Calculated properties

| Crystal | Space group | System | Theory | Remark | Computed band-gap energy [eV] | experimental value |
|---|---|---|---|---|---|---|
| Pb3SSe2 | #164 | +1.5% biaxial strain in the (0001) plane | PBEsol0 | - | 1.1 | - |
| CdNb2O6 | C2/m | -3.6% biaxial strain in the (001) plane, other dimensions held | BLYP | - | 3.3 | - |
| Mn3Co5 | Pmm2 | +3% biaxial strain in the (001) plane | PBEsol+DMFT | - | 0.0 | - |
| ZrPt2S3Te3 | #156 | on the lattice of Hf2ZrS3Te3 | HSE06 | - | 0.0 | - |
| Pb2ZnGe2O7 | P-421m | at 6 GPa | HSE06 | - | 3.3 | - |
| Ga2Fe2Te5 | #164 | - | r²SCAN+rVV10 | not the ground state; doubtful: the run may have ended in a false, metastable or unconverged electronic or spin state | 0.0 | - |
| H2Cd2O3 | P-3m1 | - | GW (G0W0 from r²SCAN) | - | 2.1 | - |
| LaInTeSe | R3m | - | HSE06 | - | 0.9 | - |
| YAg2NaCl6 | #146 | - | LDA | - | 2.7 | - |
| Ta6CAs5 | #38 | - | HSE06 | - | 0.0 | - |
| NbAu4 | I4/m | - | HSE06 | - | 0.0 | - |
| VHgS2 | #26 | spins alternating (100) planes | HSE06+D3(BJ) | - | 0.0 | - |
| MnZr2Mg2 | #139 | -2% uniaxial strain along [110] | mBEEF | - | 0.0 | - |
| AsGaO3 | P4mm | - | LDA | - | 0.7 | - |
| VNb2TaN4 | #25 | - | optB88-vdW | - | 0.0 | - |
| InAlAu10Mn2 | #139 | spins alternating (101) planes | LDA | - | 0.0 | - |
| Cu2SiS3 | #8 | - | HSE06 | - | 0.5 | Cu2SiS3 (phase not stated): band gap 2.56 eV |
| GaFeRbF6 | #149 | +3.6% shear strain between [0001] and [1-100] | HSE06 | doubtful: the cells may differ in a second way, such as a distortion that only some of them made, so their differences needn't come from the stated change | 3.6 | - |
| CuNi5 | #187 | - | PBEsol | - | 0.0 | - |
| Pt2PdSbTe | #11 | - | r²SCAN | - | 0.0 | - |
| CrLa2MgO6 | #148 | -0.8% biaxial strain in the (0001) plane | PBEsol+DMFT | - | 0.4 | - |
| Ta2MgO6 | #136 | -1.5% uniaxial strain along [110] | DD-RSH-CAM | - | 5.5 | Ta2MgO6 (P42/mnm): optical gap 4.28 eV (at an unstated temperature, from the absorption edge in transmission, on a single crystal) |
| AsAl4B3N8 | P3m1 | - | GW (G0W0 from r²SCAN) | - | 2.2 | - |
| FeYB | #129 | at 4 GPa | r²SCAN | doubtful: it relaxed to a cell whose proportions differ from the given one's by over 8% | 0.0 | - |
| Pt2Pd3Ni3 | Pmmm | - | PBEsol+DMFT | - | 0.0 | - |
| YIn3Sc2P6 | #156 | - | SCAN | - | 0.0 | - |
| Na2CaSe2 | #164 | - | revM06 | - | 4.7 | - |
| InGaAlN3 | P-4m2 | Pmm2 order with 40% unlike pairs | HSE06 | doubtful: a label or description may not fit the structure that was computed | 2.3 | - |
| Na2MgSiSe4 | #121 | - | CAM-B3LYP | - | 5.2 | - |
| PtFeBaP2 | #22 | - | TM | - | 0.0 | - |
| SnS2 | #227 | at 1 GPa | B1WC | - | 2.2 | SnS2 (P-3m1): band gap 2.22 eV (single crystal, n-type, grown by chlorine vapor transport) |
| Tl2S | #164 | - | rMS-RPBEl | - | 0.5 | Tl2S (R-3): band gap 1.0 eV (approximate) |